Crystal & Space group & Case & Functional & Remark & Result & experiment \\
\hline
Ge2Si3 & R3m & - & DFT-HSE06 & - & calculated smallest direct gap 1.728 eV & - \\
Ag$_2$CdTiSe$_2$Te$_2$ & Fmm2 & - & DFT-PBEsol & doubtful: the gap is so narrow that the bands may be crossed or inverted & calculated smallest direct gap 0.513 eV & - \\
ZnAs & Pbca & -2.4% uniaxial strain along [010], other dimensions held & DFT-PBEsol & - & calculated smallest direct gap 0.745 eV & - \\
Sn$_3$O$_2$I$_2$ & C2/m & - & DFT-r2SCAN & - & calculated smallest direct gap 1.256 eV & - \\
InGa$_5$P$_6$ & P3m1 & - & DFT-HSE06 & - & calculated smallest direct gap 1.713 eV & - \\
ordered PbS0.25Se0.25Te0.5 & R3m & P = 3 GPa & DFT-HSE06 & - & calculated smallest direct gap 0.817 eV & - \\
LiCaBi & P63mc & - & PBEsol+D3(BJ) & - & calculated smallest direct gap 0.869 eV & - \\
MgAg$_2$SiTe$_4$ & I$\bar{4}$2m & biaxially strained by -3% in the (100) plane, cell otherwise fixed & B1WC & - & calculated smallest direct gap 1.532 eV & - \\
LaAuO$_2$ & R$\bar{3}$m & +1% biaxial strain parallel to (0001) & DFT-HSE06 & - & calculated smallest direct gap 3.773 eV; energy relative to the unstrained cell 1.972 meV/atom; mean in-plane stress, positive in tension 1.616 GPa & - \\
ScIn$_2$AlN$_4$ & R$\bar{3}$m & - & DFT-HSE06 & - & calculated smallest direct gap 3.039 eV & - \\
GeSbSe$_3$ & R$\bar{3}$ & uniaxial strain ∥ [1$\bar{1}$00]: -0.5% & LAK & - & calculated smallest direct gap 0.558 eV & - \\
stannous bromide & C2/m & at 2 gigapascals & GLLB-SC & - & calculated smallest direct gap 2.958 eV & SnBr2 (Pnma) at ambient pressure: band gap = 3.4 eV \\
15R-carborundum & R3m & - & DD-PBE0 & - & calculated smallest direct gap 4.308 eV & SiC (3C, F-43m): smallest direct gap = 5.8 eV (X5v-X1c critical point transition, assigned with band calculation, reflectivity) \\
ZnHg3S4 & I-42m & - & DFT-HSE06 & - & calculated smallest direct gap 0.970 eV & - \\
zinc silicon nitride & I$\bar{4}$2d & -1.2% biaxial strain parallel to (001) & DFT-r2SCAN & - & calculated smallest direct gap 4.062 eV & - \\
Ruddlesden–Popper Cs$_3$Cd$_2$Cl$_7$ & - & - & BLYP & - & calculated smallest direct gap 2.835 eV & - \\
Li$_2$MgCdN$_2$ & R3m & same cell size and shape as Li$_2$MgZnN$_2$ & LMBJ & - & calculated smallest direct gap 2.024 eV & - \\
K4H3F & I4/mmm & at 3 GPa & DFT-HSE06 & - & calculated smallest direct gap 4.823 eV & - \\
MgAg$_2$SiS$_4$ & P$\bar{4}$2m & - & DFT-HSE06 & - & calculated smallest direct gap 2.746 eV & - \\
AgAlSe2 & P3m1 & +1.5% uniaxial strain along [1-100], other dimensions held & DFT-HSE06 & - & calculated smallest direct gap 1.949 eV; energy relative to the unstrained cell 1.503 meV/atom; uniaxial stress, positive in tension 1.454 GPa & unstrained AgAlSe2 (I-42d): band gap = 2.7 eV (powder, diffuse reflectance) \\
3R-tungsten disulphide & - & - & DSH & - & calculated smallest direct gap 2.406 eV & smallest direct gap = 2.06 eV (3R, 77 K, A exciton transition energy, exciton binding not added) \\
CdHg$_2$ZnTeS$_3$ & Amm2 & +4.5% [010]/[001] shear strain & B1WC & - & calculated smallest direct gap 0.847 eV & - \\
Al$_3$PAs$_2$ & I$\bar{4}$m2 & -1% biaxial strain parallel to (001) & M05-2X & - & calculated smallest direct gap 4.788 eV & - \\
CuAuIn2S4 & I-4 & - & DFT-r2SCAN & doubtful: the gap is so narrow that the bands may be crossed or inverted & calculated smallest direct gap 0.066 eV & - \\
Zn$_6$S$_2$TeSe$_3$ & P1 & - & DFT-HSE06 & - & calculated smallest direct gap 2.451 eV & - \\
Cu$_2$GaBTe$_4$ & I$\bar{4}$ & uniaxial strain ∥ [100]: +0.5% & DFT-HSE06 & - & calculated smallest direct gap 1.840 eV & - \\
ordered Ga$_{0.5}$Al$_{0.5}$N & Pmn2$_1$ & -1.5% biaxial strain parallel to (001) & DD-RSH-CAM & - & calculated smallest direct gap 4.970 eV & - \\
Ge$_5$SSe$_2$Te$_2$ & R3m & - & HISS & doubtful: it relaxed to a cell whose proportions differ from the given one's by over 8% & calculated smallest direct gap 1.213 eV & - \\
InAl$_4$As$_2$Sb$_3$ & Cm & uniaxial strain ∥ [010]: +1% & rev-vdW-DF2 & - & calculated smallest direct gap 0.816 eV & - \\
KHBrI & Pm & - & evGW@r²SCAN & - & calculated smallest direct gap 7.268 eV & - \\
zinc blende ZnS & F$\bar{4}$3m & +0.8% biaxial strain parallel to (110) & GW (G₀W₀@r²SCAN) & - & calculated smallest direct gap 3.502 eV & unstrained ZnS (zincblende, F-43m): band gap = 3.7 eV (300 K) \\
Ag$_6$As$_2$O$_6$SeS & R3 & - & HISS+SOC & - & calculated smallest direct gap 2.143 eV & - \\